Pb$_{3}$S$_{2}$Se in P3m1, at p = 4 GPa
functional: vdW-DF2
mean atomic volume: 34.7 A^3/atom

zinc blende silver bromide
functional: GFN1-xTB (tight binding)
mean atomic volume: 31.6 A^3/atom
lab value: AgBr (Fm-3m): volume = 24.07 Å³/atom (diffraction)

hafnium titanate in I$\bar{4}$m2, +1.5% (110) biaxial strain
functional: PBE
mean atomic volume: 13.1 A^3/atom

MnCoFe6 in Pmm2
functional: MEAM (force field)
mean atomic volume: 11.8 A^3/atom

SnTiS2Se2 in P3m1
functional: PBE+D3(BJ)
mean atomic volume: 21.2 A^3/atom

Ga3AlN4 in Pm, -1.5% biaxial strain in the (001) plane
functional: PBEsol
mean atomic volume: 10.9 A^3/atom

D022 Pd$_{3}$V
functional: PBE
remark: not the ground state
mean atomic volume: 14.7 A^3/atom
lab value: volume = 14.34 Å³/atom (diffraction)

BaAl$_{2}$HfO$_{6}$ (barium aluminum hafnium oxide) in R32, at p = 4 GPa
functional: RPBE
mean atomic volume: 11.1 A^3/atom

TiNiGe$_{2}$ (titanium nickel germanide) in Pmn2$_{1}$, -1.5% (001) biaxial strain
functional: r2SCAN
mean atomic volume: 14.4 A^3/atom

HfZrTi$_{2}$N$_{4}$ (hafnium zirconium titanium nitride) in Cmmm
functional: PBE
mean atomic volume: 10.9 A^3/atom

sodium monophosphide in P4/mmm
functional: PBE
mean atomic volume: 17.7 A^3/atom
lab value: NaP (P212121): volume = 21.60 Å³/atom (diffraction)

Ba2LaFe3O9 in P-3m1, at 2.5 GPa
functional: PET-OMat-S (machine-learned potential)
mean atomic volume: 12.4 A^3/atom

zinc blende SiGe in F$\bar{4}$3m, +0.5% (001) biaxial strain
functional: LDA
mean atomic volume: 20.9 A^3/atom

SrCaHf2O6 in Cmmm
functional: PBE+U
mean atomic volume: 13.7 A^3/atom

Cd$_{2}$K$_{4}$CS$_{2}$ in P4/mmm, at p = 1 GPa
functional: revPBE
mean atomic volume: 28.1 A^3/atom

cubic perovskite barium zirconate
functional: r2SCAN
mean atomic volume: 15.0 A^3/atom
lab value: volume = 14.73 Å³/atom (diffraction)